Simulation summary

According to r²SCAN, Hf2BiScBa2O9 (Cmmm) has a volume of 14.1 Å³ per atom. At the HSE06 level, NiPt6Co4Fe (Pmm2) (remark: doubtful: the cell isn't fully relaxed) shows a volume of 14.1 Å³ per atom. Experiment gives unstrained RuTa (P4/mmm) a volume of 15.37 Å³/atom (diffraction). According to TM, β′-RuTa (ε_biax = -0.5% in the (100) plane) has a volume of 15.6 Å³ per atom. According to r2SCAN+rVV10, Co5Ir (P-62m) has a volume of 11.3 Å³ per atom. At the SG4 level, YZnAl (P63/mmc) (-1.2% biaxial strain in the (0001) plane) shows a volume of 19.9 Å³ per atom. According to r²SCAN, CoIrMnGe (F-43m) has a volume of 13.0 Å³ per atom. At the LDA level, TaNiAgAl (F-43m) shows a volume of 14.2 Å³ per atom. At the GFN1-xTB (tight binding) level, Ti5ZrS8 (Cmmm) (-3% uniaxial deformation along [001]) shows a volume of 17.2 Å³ per atom.